At the GGA-PBEsol level, TaP2BiO10 (Cm) (at 8 GPa) (remark: doubtful: it relaxed to a cell whose proportions differ from the given one's by over 8%) shows a mean atomic volume of 11 Å^3/atom. At the LDA level, HfZr2PtTe8 (P2/m) shows a DOS near E_F (about ±0.4 eV) of 0.383 states/eV per atom. At the r²SCAN level, tetragonal PdNi2Si6 (I4/mmm) shows a ΔE_f of -0.3 eV per atom. According to HSE, monoclinic tantalum diselenide (P21/c) (remark: doubtful) has a theoretical energy band gap of 0.4 eV. In experiments on TaSe2 (phase not stated), the band gap is 0 eV (a metal, no gap). According to r²SCAN, orthorhombic Zr2MgN (Cmcm) has a mass density of 5.228 g/cm^3, a mean NN distance of 2.377 angstrom, a lattice parameter along the a axis of 3.286 angstrom, a b lattice parameter of 18.55 angstrom, a lattice constant c of 4.600 angstrom and a ⟨d⟩ from the Mg site to its 2 NNs of 2.766 angstrom. At the GGA-PBEsol level, trigonal Na2BePbP2 (P3m1) (remark: doubtful: the gap is so narrow that the bands may be inverted) shows a hole effective mass m_h* harmonically averaged over directions of 0.258 m0. According to AM05, monoclinic lanthanum oxyorthosilicate (C2/c) (-3% biaxial strain in the (001) plane) (remark: doubtful) has a hole effective mass m_h* harmonically averaged over directions of 2.961 m0. At the LAK level, orthorhombic W2CoPt (Pmmm) shows a theoretical energy band gap of 0.0 eV. According to PET-MAD-S 1.6 (machine-learned potential), Al5P3As2 (C2) has an isotropic shear modulus μ (Hill approximation) of 44.41 GPa, a VRH-averaged elastic modulus E of 111.0 GPa, a VRH Poisson's ratio of 0.250, an empirically estimated Vickers hardness of 6.706 GPa, a longitudinal sound velocity v_l (polycrystalline) of 6.749 km s⁻¹ and a v_t (polycrystal) of 3.897 km s⁻¹. According to WC, cubic ZrPd2In (Fm-3m) has a mean atomic volume of 17 Å^3/atom. According to HSE06+D3(BJ), monoclinic arsenic monosulfide (C2/c) (at 3 GPa) has a theoretical lowest direct bandgap of 2.141 eV. At the DD-r²SCANH level, orthorhombic La4PdO8 (Cmmm) shows a theoretical lowest direct bandgap of 3.445 eV. At the WC level, orthorhombic ordered Cs0.5Na2.5As (Immm) shows a mean atomic volume of 33 Å^3/atom. At the r²SCAN+D3(BJ)-ATM level, orthorhombic carbon dioxide (Pbcn) (at 6 GPa) shows a m_e* of 0.91 m0. According to HSEsol, hexagonal Nb3MnSi2Sn2 (P-6m2) has a DOS near E_F (about ±0.4 eV) of 0.331 states/eV per atom, a spin polarization near the Fermi level of -3.43 % and a largest single-site spin moment (m_max) of 3.397 μ_B. At the r²SCAN+SOC level, trigonal copper(II) sulfide (P3m1) shows a mean atomic volume of 17 Å^3/atom. When CuS (P63/mmc) is measured, the volume is 16.82 Å³/atom (55 K, diffraction). At the HSE level, orthorhombic Cd2ZnSSe2 (Cmc21) (+2.4% uniaxial strain along [100]) shows a lattice parameter along the a axis of 12.90 angstrom, a b lattice parameter of 7.145 angstrom, a lattice constant c of 6.729 angstrom, a mass density of 5.141 g/cm^3, a mean NN distance of 2.469 angstrom and a shortest center-to-vertex distance in the Se coordination polyhedron of 2.487 angstrom. According to GGA-PBEsol, ZrMo3 (Immm) (on the lattice of TiMo3) has a DOS near E_F (about ±0.2 eV) of 0.566 states/eV per atom and a mean magnitude of the group velocity on the Fermi surface of 6.851 10⁵ m/s. According to GW (G0W0 from r²SCAN), orthorhombic C4H3F2N (Pbca) (at 2 GPa) has a theoretical energy band gap of 5.9 eV. According to BLYP, hexagonal NaMg5 (P6/mmm) has a mean atomic volume of 27 Å^3/atom. According to GLLB-SC, orthorhombic Sc2S2Se (Immm) (+3% shear strain between [001] and [100]) has a m_e* of 0.49 m0. At the LDA level, trigonal Al2TeO6 (P-31m) shows a hole effective mass m_h* harmonically averaged over directions of 0.920 m0. At the rev-vdW-DF2 level, triclinic Pb5GeO8 (P-1) (+2% biaxial strain in the (001) plane, other dimensions held) shows a m_e* of 1.61 m0. According to GGA-PBEsol, tetragonal Fe5Co4Mn (P4/mmm) has a mean atomic volume of 11 Å^3/atom.